First-principles data

Task: estimate the r²SCAN result for Li$_{2}$BeGeO$_{4}$ (Pmn2$_{1}$).
Answer: magnetic moment 0.00 μ_B/atom

Experiment gives Y2Ni7 (R-3m) a band gap of 0 eV (a metal, no gap).
Q: What does r²SCAN give for rhombohedral Y$_{2}$Ni$_{7}$?
A: The computed energy gap is 0.00 eV.

Q: What does r²SCAN give for NiIrBe (I4mm)?
A: The cell volume per atom is 10.8 Å³ per atom.

Task: estimate the r²SCAN result for Cs$_{2}$PbMnCl$_{6}$ (Fm$\bar{3}$m).
Answer: largest local moment 4.42 Bohr magnetons, net magnetization 0.00 T and energy of the lowest non-ferromagnetic order relative to the ferromagnetic state -6 meV per magnetic atom

Q: What does a learned potential give for TiNb$_{2}$O$_{3}$ (P4/mmm)?
A: The MLIP-relaxed energy of the most stable alternative polymorph from a structure search relative to the MLIP-relaxed crystal is 114 meV per atom.

Q: What does r²SCAN give for Cu$_{2}$BeSiSe$_{4}$ (I$\bar{4}$)?
A: The cell volume per atom is 19.6 Å³ per atom.

Task: estimate the r²SCAN result for LuVOs$_{2}$ (Pm$\bar{3}$m).
Answer: magnetic moment 0.00 μ_B/atom

Q: What does r²SCAN give for Na$_{2}$SrTiO$_{4}$ (I$\bar{4}$2m)?
A: The density ρ is 3.62 g/cm³, the energy relative to competing phases is 57 meV per atom and the E$_{coh}$ per atom is 5.21 eV/atom.

Task: estimate the r²SCAN result for Na$_{2}$NiSe$_{2}$ (C2/m).
Answer: cell volume per atom 22.4 Å³ per atom

Task: estimate the r2SCAN+U result for CoPa$_{2}$O$_{6}$ (Pbcn).
Answer: density ρ 9.12 g/cm³ and energy relative to competing phases -26 meV per atom

Task: estimate the GGA-PBE result for EuRh$_{2}$Be$_{2}$ (I4/mmm).
Answer: magnetic moment 0.00 μ_B/atom

Experimentally, TaPt2 (Cmcm) has a volume of 15.90 Å³/atom (diffraction).
Task: estimate the r²SCAN result for TaPt2 (Cmcm).
Answer: cell volume per atom 16.1 Å³ per atom

Task: estimate the r²SCAN result for Nb2Be2Zn (P4/mbm).
Answer: magnetic moment 0.00 μ_B/atom

Task: estimate the r²SCAN result for Ag$_{4}$SrCu$_{2}$O$_{8}$ (I4/mmm).
Answer: cell volume per atom 15.5 Å³ per atom

Q: What does r²SCAN give for BaSrFe$_{4}$O$_{8}$ (Cmc2$_{1}$)?
A: The formation enthalpy is -2.17 eV/atom.

Q: What does HSE give for Bi2Ge2Te5 (P-3m1)?
A: The computed minimum direct band gap is 0.26 eV.